Computed values

[PET-MAD-S 1.6 (machine-learned potential)] tetragonal Hf2IrPtCu2Al2 (P-4m2): V/N = 15.4 A^3/atom
[DFT (PBEsol)] CrPd2PtNi4 (P4/mmm) (remark: not the ground state): density of electronic states g(E) within roughly 0.2 eV on either side of the Fermi level = 1.492 states/eV per atom, spin polarisation in the vicinity of the Fermi level = 40.15 %, largest atomic spin magnetic moment = 2.027 Bohr magnetons, μ_orb of the most magnetic element = 0.002 Bohr magnetons, G_VRH = 94.27 GPa, VRH Young's modulus = 246.9 GPa
[PET-MAD-S 1.6 (machine-learned potential)] trigonal Ag2Au2Sn (P3m1) (remark: without LO-TO splitting): ω_max(Γ) = 157 cm^-1
[vdW-DF] 6H-ZnS, under biaxial strain of -1% in the (10-10) plane: V/N = 21.4 A^3/atom; vs measured: unstrained ZnS (4-layer polytype, P63mc): volume 19.81 Å³/atom (diffraction)